With r²SCAN, we obtain for W8Ir2PtC7 (P-6m2) a volumetric mass density of 17.14 g/cc, an energy of cohesion of 7.76 eV/atom and a Fermi-level density of states of 0.26 per eV per atom.
With r²SCAN, we obtain for TaBO4 (tantalum orthoborate) (I4_1/amd) a calculated minimum direct band gap of 4.07 eV.
Calculations on Ba2O(O2) (P4/nmm) with r²SCAN yield a calculated minimum direct band gap of 2.21 eV.
Calculations on Cu at infinite dilution in Ti7V2B6C5 (Cmmm) with r²SCAN yield a ΔH_sol(Cu) of 1.16 eV, a ΔH_sol(Cu) at saturation of 1.16 eV, a ΔV_rel(Cu) of -0.1 Å3 and an excess of the dissolution enthalpy at saturation over its element-referenced value of 0.00 eV.
Calculations on KLaFe2Co2As4 (P-4m2) with r²SCAN yield a formation enthalpy of -0.55 eV/atom.
Calculations on Nd8O9Se3(11-1) (P2_1/m) with r²SCAN yield a surface energy of 0.84 J/m2.
With the study of doping limits (r2SCAN+rVV10, against HSE06's band edges), we obtain for Ca3SnS4 (I4132) a p-type dopability limit above the valence band edge of 0.10 eV and a depth of the n-type pinning level below the bottom of the conduction band of 1.39 eV.
With HSE06, we obtain for xenotime-type holmium(III) arsenate an average volume per atom of 12.9 A^3/atom.
Calculations on CaNiO3 (Pnma) with HSE06 yield a calculated minimum direct band gap of 0.77 eV.
Calculations on Mg20Sb13 (P-3) with r2SCAN+rVV10 yield a modulus of rigidity (G) of 16 GPa and a modulus of elasticity in tension of 42 GPa.
Calculations on Zr20Co6As21 (P-3m1) with r²SCAN (remark: the magnetic order is undecided) yield a magnetization M of 0.03 μB/atom.
With r²SCAN, we obtain for YRh3O6(011) (P2_12_12_1) (remark: may be polar) a surface energy of 1.87 J/m2.
With r2SCAN+rVV10, we obtain for LiCaAs (P6_3mc) an average volume per atom of 20.1 A^3/atom.
With r²SCAN, we obtain for Cd15ZnSe16S16 (R3) a hydrogenic acceptor level depth EA − EV of 42.1 meV, a hydrogenic donor binding energy of 40.6 meV, an aB* of a hydrogen-like donor of 11.8 Å and a static dielectric constant for point-charge screening of 15.3.
Calculations on Pb15MoS16(001) (I4/mmm) with r2SCAN+rVV10 yield a surface energy of 0.38 J/m2.
With r2SCAN+rVV10, we obtain for Ag3F4 (R-3m) an average volume per atom of 13.5 A^3/atom.
Calculations on CsPd4Ga3 (P4/mmm) with r2SCAN+rVV10 yield a magnetization M of 0.00 μB/atom.
Calculations on ZrRh (Cmcm) with r²SCAN yield an average volume per atom of 18.0 A^3/atom. As measured, ZrRh (Pm-3m) has a volume of 17.89 Å³/atom (diffraction).
Calculations on the (122) surface of FeCo2B (Pnma) with r²SCAN yield a workfunction of 4.68 eV.
With r2SCAN+U, we obtain for Na4Ni5Nb2O12 (P2) an average volume per atom of 10.8 A^3/atom.
With r²SCAN, we obtain for Sc3GaO6(12-32) (R-3) a surface energy of 1.57 J/m2.
Calculations on Zn2SnSiN4 (Pmn2_1) with HSE06 yield a conduction-band DOS effective mass from HSE06 of 0.25 mₑ, a HSE06 conduction-band complexity factor of 1, a me* (HSE06, lightest direction) of 0.24 mₑ, a me* (HSE06, heaviest direction) of 0.29 mₑ, a minimum same-k energy spacing from the lowest conduction band to the next near the conduction band minimum in HSE06 of 1.95 eV and an assured Nv*K* for electrons (HSE06) of 1.
Calculations on La2Th (P6/mmm) with r2SCAN+rVV10 yield a modulus of rigidity (G) of 10 GPa and a modulus of elasticity in tension of 27 GPa.
With r²SCAN, we obtain for BaLa2Al2TiO9 (P3c1) a formation enthalpy of -3.51 eV/atom.